First-principles data

PBE+D3 gives orthorhombic Sb2Se3 [Pnma] an E_f of -0.27 eV/atom. Measurements on Sb2Se3 (Pnma) find a formation enthalpy of -127.6 kJ/mol (orthorhombic, 298 K).
rVV10 predicts that Cd4As2Br3 [Pa-3] has a lattice parameter along the a axis of 12.844 angstrom. Experimentally, Cd4As2Br3 (Pa-3) has a = 12.625 Å (150 K, diffraction).
GGA-PBEsol predicts that La3Ni [Pnma] has a magnetization M of 0.00 μB/atom.
LDA predicts that Li2MoO3(TeO3) [P2_1/c] has a lattice parameter along the a axis of 5.262 angstrom, a b-axis lattice constant of 12.819 angstrom, a cell parameter along the c axis of 8.255 angstrom and a unit cell parameter beta of 125.21 degrees.
PBEsol, Reuss's bound at 300 K, on the crystal relaxed again in that predicts that Lu [P63/mmc] has a B0 of 48 GPa. When it is measured, the bulk modulus is 47.6 GPa (hcp).
B3LYP gives InF3 [R-3c] (on the r2SCAN structure) a calculated direct band gap of 6.63 eV. In the lab, it shows a band gap of 8.2 eV.
r²SCAN+rVV10 predicts that skutterudite rhodium triarsenide has an E_f of -0.50 eV/atom.
HSEsol gives Y5Si3 [P63/mcm] an E_f of -0.83 eV/atom.
LAK predicts that Ba2YCu4O8 [Cmmm] (remark: in its own antiferromagnetic order) has a magnetization M of 0.00 μB/atom.
PBE+D3 gives t-selenium an electronic dielectric constant of 21.3. Experiment gives it an electronic permittivity of 7 (gray (trigonal), in the basal plane, high frequency).
G0W0@PBE predicts that NaAsS2 [P2_1/c] (on the r2SCAN structure) has a calculated direct band gap of 2.32 eV. In experiments on it, the band gap is 2.23 eV.
HSE gives Cs2ZnGe3Se8 [P2_12_12_1] a lattice parameter along the a axis of 7.663 angstrom, a b-axis lattice constant of 13.719 angstrom and a cell parameter along the c axis of 17.817 angstrom. When it is measured, a = 7.576, b = 12.619, c = 17.654 Å (293 K, diffraction, on the paper's own axes).